Computed values

| formula | space group | observed | functional | incompressibility [GPa] |
|---|---|---|---|---|
| hexagonal WC | P-6m2 | bulk modulus 384 GPa (WC-type (Bh), given as compressive modulus) | DFT-HSE06 | 427 |
| FeGe(OH)6 | P1 | FeGe(OH)6 (tetragonal stottite, P42/n): bulk modulus 78.4 GPa (single crystal, 300 K, high-pressure single-crystal X-ray diffraction) | DFT-PBE | 75 |
| rock-salt BaS | Fm-3m | bulk modulus 55.1 GPa (high-pressure X-ray diffraction) | DFT-HSE06 | 44 |
| cubic TlMnCl₃ | - | - | SCAN | 41 |
| quartz-type GaAsO₄ | - | - | rev-vdW-DF2 | 37 |
| chalcopyrite ZnSnAs₂ | I-42d | - | BLYP | 44 |
| fcc Pb | - | bulk modulus 41 GPa | AM05 | 45 |
| hashemite (BaCrO₄) | - | bulk modulus 53 GPa | revPBE+D3 | 45 |
| dhcp La | P63/mmc | bulk modulus 28.4 GPa (polycrystal, 300 K) | vdW-DF3-opt2 | 28 |
| KF | Fm-3m | bulk modulus 30.5 GPa (NaCl structure, 298 K, adiabatic) | PBEsol, Reuss's bound at 300 K, on the crystal relaxed again in that | 28 |
| calcite-type CoCO₃ | - | bulk modulus 125 GPa (calcite structure, powder, 300 K, high-pressure energy-dispersive XRD) | r2SCAN+U | 134 |
| Na₂Mg(CO₃)₂ | R-3 | bulk modulus 71.1 GPa (single crystal, synchrotron single-crystal XRD in a diamond-anvil cell to 13.7 GPa) | revPBE | 48 |
| CdSb | Pbca | - | revPBE+D3 | 49 |
| cubic BAs | F-43m | bulk modulus 148 GPa (zinc blende) | revPBE | 126 |
| coloradoite (HgTe) | - | bulk modulus 43 GPa (zincblende) | HSEsol | 46 |
| CuMnO2 | C2/m | bulk modulus 116 GPa (monoclinic distorted delafossite, powder, synchrotron XRD in diamond anvil cell) | r2SCAN+U | 129 |
| pyrochlore La₂Zr₂O₇ | - | bulk modulus 168 GPa (powder, synchrotron XRD in a diamond anvil cell) | r2SCANh | 174 |
| wurtzite BeO | - | bulk modulus 212 GPa | r2SCAN, Reuss's bound at 300 K | 215 |
| LuNi₂B₂C | I4/mmm | - | revPBE+D3 | 203 |
| B20 CoSi | - | bulk modulus 207 GPa | RPBE | 208 |
| Ti₂CS MAX phase | - | bulk modulus 191 GPa (powder, 298 K, high-pressure XRD) | r2SCAN+D4 | 192 |
| orthorhombic perovskite CaZrO₃ | - | bulk modulus 154 GPa (GdFeO3-type perovskite, isothermal, from high-pressure compression) | rVV10 | 153 |
| Ni31Si12 | P321 | - | vdW-DF3-opt2 | 209 |
| Be₂SiO₄ | R-3 | bulk modulus 201 GPa (phenakite, single crystal, isothermal, single-crystal XRD compression) | PBE0 | 191 |